First-principles data

DFT-r2SCAN predicts that barium iron niobate (Ba₂FeNbO₆) (space group P4/mmm, no. 123) has a density of states within about 0.4 eV of the Fermi energy of 0.072 states/eV per atom, a degree of spin polarisation around EF of -23.39 % and a maximum local spin moment of 3.922 Bohr magnetons.
rev-vdW-DF2 gives a 2D sheet of MoSeTe (space group P6₃mc, no. 186) (4L) an average nearest-neighbor distance of 2.610 Å, a vertical distance between the top and bottom atoms of 23.77 Å and a mean interlayer spacing ⟨d⟩ of 6.760 Å.
DFT-PBE predicts that a neutral Ti vacancy (V_Ti) in rocksalt titanium carbide (titanium-rich, 32 atoms/cell) has a ΔEf of 8.66 eV.
DFT-r2SCAN gives ordered CdSn₀.₅Ge₀.₅O₃ (space group R3, no. 146) (remark: doubtful: it includes the strain energy of another functional's geometry) a formation energy of -1.63 eV/atom.
DFT-r2SCAN gives the (010) surface of HfTiSi4 (space group Amm2) (3.6 Å film) a surface energy σ of 2.04 J m-2.
DFT-PBE gives theta-Al2Cu (space group I4/mcm) a density of states within about 0.2 eV of the Fermi energy of 0.347 states/eV per atom.
DFT (LDA) gives B20 NiSi (space group P213) a density of states within about 0.2 eV of the Fermi energy of 0.324 states/eV per atom.
DFT-PBE predicts that a Bi atom occupying a Sn lattice site (Bi_Sn) in stannite CZTSe (sublattice concentration 1/4) has a cell length a of 5.798 Å, a c-axis length of 11.55 Å, an average distance from the impurity site to the 4 nearest atoms of 2.787 Å and a ΔV/V (per-atom volumes) of 1.083 %.
DFT-r2SCAN gives Se substituting for As in Ga2AlP2As (space group P3m1) (1 in 4) a cell length a of 3.936 Å, a c-axis length of 9.534 Å, an average distance from the impurity site to the 4 nearest atoms of 2.531 Å and a ΔV/V (per-atom volumes) of 0.812 %.
DFT (LDA) predicts that InCu₂ScO₄ (space group C2/m, no. 12) has a Voigt–Reuss–Hill shear modulus of 40.12 GPa, a Hill-averaged Young's modulus of 110.6 GPa, a Voigt-Reuss-Hill Poisson ratio ν_VRH of 0.379, a longitudinal acoustic velocity (polycrystalline average) of 6.012 km/s and a polycrystalline transverse sound velocity of 2.655 km/s.
r2SCAN+D3(BJ)-ATM predicts that InScYN₃ (space group Imm2, no. 44) has an electron effective mass m* of 0.42 m_e.
DFT-PBEsol gives a 2D sheet of ordered B₂CTe₀.₂₅Se₀.₇₅ (remark: doubtful) an ionisation energy of 3.70 eV.
PBE+D3(BJ) gives WSSe (space group P3̄m1, no. 164) a formation energy of -0.75 eV/atom.
DFT-r2SCAN predicts that tetragonal zirconium trialuminide has a density of states within about 0.2 eV of the Fermi energy of 0.251 states/eV per atom.
DFT-PBEsol gives stishovite (silica) a calculated band gap Eg of 5.37 eV. Measurements on it find an optical gap of 8.75 eV (single crystal, 290 K, optical absorption threshold).
MEAM (force field) gives the (001) surface of Co (space group Fm-3m) (8.7 Å film) a surface energy σ of 2.28 J m-2. Experimentally, Co (Fm-3m) has a mean surface energy of 2.282 J/m² (high temperature, near melting point).
DFT-PBE predicts that the β-silicon nitride(0001) surface (space group P6₃/m, no. 176) (film thickness 7.3 Å) (remark: doubtful: it includes the strain energy of another functional's geometry) has a surface energy σ of 2.68 J m-2. Experiment gives Si3N4 (phase not stated) a mean surface energy of 1.8 J/m² (clean powder surface).
DFT-r2SCAN gives a Ge atom occupying a Si lattice site (Ge_Si) in CrB-type calcium monosilicide (space group Cmcm, no. 63) (sublattice concentration 1/16) a density of states within about 0.4 eV of the Fermi energy of 0.353 states/eV per atom.
HSE06@PBE predicts that a 2D sheet of SO₆I₂ (space group C2/c, no. 15) (2L) has a calculated direct gap Eg,dir of 3.292 eV.
DFT (LDA) gives the ordered Ge₀.₄Si₀.₆(001) surface (space group C2/m, no. 12) (hydrogen-terminated film, 10.7 Å thick) an electron affinity χ of 3.83 eV.
rev-vdW-DF2 predicts that a 2D sheet of Ti₂CTe₂ (space group I4/mmm, no. 139) (1L) has an average nearest-neighbor distance of 2.378 Å, a vertical distance between the top and bottom atoms of 3.924 Å and a cell length a of 4.128 Å.
rVV10 predicts that PbSnGe₂Se₄ (space group Pm, no. 6) has a density of 5.944 g cm⁻³, an average nearest-neighbor distance of 2.707 Å, a cell length a of 4.514 Å, a cell length b of 4.144 Å, a c-axis length of 11.76 Å and a β (conventional cell) of 90.92 deg.
DFT-PBEsol predicts that a (111) film of Cu (about 8 Å thick) has a density of states within about 0.2 eV of the Fermi energy of 0.331 states/eV per atom.
DFT-PBEsol gives the Nb₃CN₂(001) surface (space group Immm, no. 71) (film thickness 9.4 Å) an average nearest-neighbor distance of 2.123 Å, a geometric slab thickness excluding atomic radii of 7.732 Å and a minimum nearest-neighbour distance of 2.044 Å.
DFT-PBEsol gives a neutral Cl self-interstitial (Clᵢ) in ordered LiCl₀.₈Br₀.₂ (space group Immm, no. 71) (30-atom simulation cell) a calculated largest spacing between adjacent energy levels near the Fermi level of 4.019 eV and a calculated gap between the highest occupied and lowest unoccupied levels of 0.438 eV.
PET-OMat-S+D3(BJ) (machine-learned potential) predicts that a neutral S-on-Se antisite (site 4 of 5) in Cd6SSe5 (space group P3m1) (36-atom cell, from the pure elements) has a ΔEf of -0.25 eV.
DFT (LDA) gives ordered Al₀.₂₅In₀.₅Ga₀.₂₅Te₀.₅Se₀.₅ (space group C2, no. 5) (remark: doubtful: it includes the strain energy of another functional's geometry) an E_mix (ref. In₃GaTe₂Se₂ and Al₃GaTe₂Se₂, both C2) of 57.91 meV/atom.
DFT-PBEsol predicts that a Pb atom occupying an In lattice site (Pb_In) in indium monoselenide (InSe) (space group Pnnm, no. 58) (sublattice concentration 1/16) has a cell length a of 4.334 Å, a cell length b of 11.25 Å, a c-axis length of 4.147 Å, an average distance from the impurity site to the 4 nearest atoms of 2.901 Å and a ΔV/V (per-atom volumes) of -0.897 %.
rev-vdW-DF2 gives a sheet of ZrSSe (space group C2/m) (2 layers) an electron affinity χ of 5.45 eV.
DFT-PBEsol gives the PdTh(001) surface (space group Pnma, no. 62) (film thickness 11.6 Å) a surface energy σ of 1.57 J m-2.
PET-OMat-S (machine-learned potential) predicts that Nb2W5 (space group C2/m) has an atomic volume of 16.7 A^3/atom.
DFT (LDA) predicts that Hf2ZrTi2N5 (space group R3m) has a density of states within about 0.4 eV of the Fermi energy of 0.332 states/eV per atom.